{"formula": "hexagonal Cu5 Ta1", "sg": "P-62m", "xc": "N12", "V/N [Å^3/atom]": 12.7}
{"formula": "tetragonal In2 Mg6 O1", "sg": "P4/mmm", "xc": "HSE06", "V/N [Å^3/atom]": 19.3}
{"formula": "tetragonal Mg1 Pt2 Sn1", "sg": "I4/mmm", "xc": "vdW-DF3-opt1", "V/N [Å^3/atom]": 16.8}
{"formula": "Ni2Al", "sg": "Cmc21", "xc": "r2SCAN+rVV10", "V/N [Å^3/atom]": 11.5}
{"formula": "γ''-NbNi3", "sg": "I4/mmm", "case": "+1% uniaxial strain along [110]", "xc": "PBEsol", "V/N [Å^3/atom]": 12.0, "expt.": "unstrained NbNi3 (I4/mmm): volume = 12.14 Å³/atom (diffraction)"}
{"formula": "Au3PS4", "sg": "I-42m", "xc": "PBEsol", "V/N [Å^3/atom]": 20.4}
{"formula": "cubic Mo3 Rh1", "sg": "Pm-3n", "xc": "r²SCAN", "V/N [Å^3/atom]": 15.2}
{"formula": "cubic Ru2 W1 Zn1", "sg": "Fm-3m", "case": "at 10 GPa", "xc": "PET-MAD-S 1.6 (machine-learned potential)", "V/N [Å^3/atom]": 13.5}
{"formula": "tetragonal Na5 P1 S1", "sg": "P4/mmm", "xc": "SevenNet-l3i5 (machine-learned potential)", "V/N [Å^3/atom]": 22.2}
{"formula": "trigonal C1 V2", "sg": "P-3m1", "case": "+2.4% uniaxial strain along [11-20]", "xc": "GFN1-xTB (tight binding)", "V/N [Å^3/atom]": 10.9, "expt.": "unstrained C1 V2 (Pbcn): volume = 10.99 Å³/atom (diffraction)"}
{"formula": "zincblende MgTe", "case": "+1% uniaxial strain along [110]", "xc": "PBEsol", "V/N [Å^3/atom]": 33.5, "expt.": "unstrained MgTe (P63mc): volume = 33.00 Å³/atom (diffraction)"}
{"formula": "rhombohedral As2 S1 Sc2 Te5", "sg": "R3m", "xc": "BEEF-vdW", "V/N [Å^3/atom]": 28.9}
{"formula": "orthorhombic Ga1 V1", "sg": "Cmcm", "xc": "PBEsol", "V/N [Å^3/atom]": 13.7}
{"formula": "monoclinic Ge3 Si4 Sn1", "sg": "Cm", "xc": "GFN1-xTB (tight binding)", "V/N [Å^3/atom]": 24.4}
{"formula": "hexagonal Ba1 Sb1 Si1", "sg": "P-6m2", "xc": "PBEsol", "V/N [Å^3/atom]": 30.5}
{"formula": "cubic Cu1 Ga1 Rh1 Ti1", "sg": "F-43m", "case": "-1.2% biaxial strain in the (111) plane", "xc": "PBEsol", "V/N [Å^3/atom]": 13.4}
{"formula": "rhombohedral C2 Mg1 Mn1 O6", "sg": "R-3", "case": "-1.5% biaxial strain in the (10-10) plane", "xc": "HSE06", "V/N [Å^3/atom]": 9.7}
{"formula": "monoclinic Al2 O7 Si2", "sg": "C2/m", "xc": "r2SCAN+D3(BJ)-ATM", "V/N [Å^3/atom]": 9.7}
{"formula": "orthorhombic Ir1 Nb1 Zr2", "sg": "Ama2", "xc": "PBEsol", "V/N [Å^3/atom]": 18.2}
{"formula": "hexagonal F1 In1 Se1", "sg": "P63mc", "xc": "SCAN", "V/N [Å^3/atom]": 18.8}
{"formula": "orthorhombic Al6 Sn1 Zr1", "sg": "Amm2", "xc": "r2SCAN+rVV10", "V/N [Å^3/atom]": 17.9}
{"formula": "orthorhombic Cd1 Mg2 S2 Se2 Zn1", "sg": "Amm2", "xc": "PBEsol", "V/N [Å^3/atom]": 23.9}
{"formula": "Ti5Ru", "sg": "Cmmm", "xc": "r2SCAN+SOC", "V/N [Å^3/atom]": 16.3}
{"formula": "Ti4Mo3Pt", "sg": "Pmmm", "xc": "r²SCAN", "V/N [Å^3/atom]": 15.6}